r²SCAN predicts that monoclinic GeIrSe [#4] has a volume of 18.1 Å³ per atom.

r²SCAN gives YZr3 [P63/mmc] a volume of 25.3 Å³ per atom.

r²SCAN gives FePd6Au2 [C2/m] a volume of 15.2 Å³ per atom.

r2SCAN+rVV10 gives hexagonal Y5Sb3 [#193] a volume of 27.3 Å³ per atom.

r²SCAN gives LaAl6 [P4/nbm] a volume of 20.6 Å³ per atom.

r2SCAN+rVV10 predicts that MnW2Se2S4 [Pc] has a volume of 18.8 Å³ per atom.

r²SCAN predicts that orthorhombic VPd5Pt6 [#65] has a volume of 14.8 Å³ per atom.

r2SCAN+rVV10 gives triclinic C16H8Br4I3S12 [#2] a volume of 17.6 Å³ per atom. Measurements on it find a volume of 18.14 Å³/atom (293 K, diffraction).

r2SCAN+rVV10 predicts that monoclinic ZrTeSe4 [#10] has a volume of 26.9 Å³ per atom.

r²SCAN gives Y5Pd6In11 [Cmmm] a volume of 22.0 Å³ per atom.

r2SCAN+rVV10 gives LiAl2(OH)6Br layered double hydroxide a volume of 10.4 Å³ per atom.

r²SCAN gives monoclinic Y6RhP2Se3 [#12] a volume of 23.6 Å³ per atom.

r²SCAN gives monoclinic Na2(BrO3)(ClO3) [#4] a volume of 14.5 Å³ per atom.

r2SCAN+rVV10 gives monoclinic Ba2SnBr [#12] a volume of 39.5 Å³ per atom.

r²SCAN predicts that Zn2InGaO5 [Cm] has a volume of 11.8 Å³ per atom.

r²SCAN predicts that monoclinic SrMgSi2O6 [#15] has a volume of 13.5 Å³ per atom.